{"formula": "Cd3Hg2Se5", "sg": "I-4m2", "case": "+2% uniaxial strain along [100]", "xc": "MACE-MPA-0+D3(BJ) (machine-learned potential)", "mean atomic volume [Å3/atom]": 29.4}
{"formula": "B1 Ba1 F2 In1 O3", "sg": "P6_3/m", "xc": "PET-MAD-S 1.6+D3(BJ) (machine-learned potential)", "mean atomic volume [Å3/atom]": 13.1}
{"formula": "Pb3 Se4 Sr1", "sg": "Cmmm", "xc": "DFT (r2SCAN)", "mean atomic volume [Å3/atom]": 29.9}
{"formula": "Ag8 Al1", "sg": "I4/mmm", "case": "biaxial ε_∥ = -3%, (110) plane", "xc": "GFN1-xTB (tight binding)", "mean atomic volume [Å3/atom]": 18.3}
{"formula": "MgAl2S4", "sg": "P-42m", "xc": "DFT (PBEsol)", "mean atomic volume [Å3/atom]": 21.5, "experimental value": "MgAl2S4 (Pnma): volume = 19.10 Å³/atom (diffraction)"}
{"formula": "Rb2Na2STe", "sg": "P4mm", "xc": "PBEsol+D3(BJ)", "mean atomic volume [Å3/atom]": 29.7}
{"formula": "Ag2 In1 La1 Zn1", "sg": "Cmcm", "xc": "DFT (r2SCAN)", "mean atomic volume [Å3/atom]": 22.8}
{"formula": "antimony telluride (Sb2Te3)", "sg": "Fdd2", "xc": "SevenNet-0 (machine-learned potential)", "mean atomic volume [Å3/atom]": 35.8, "experimental value": "Sb2Te3 (R-3m): volume = 31.24 Å³/atom (diffraction)"}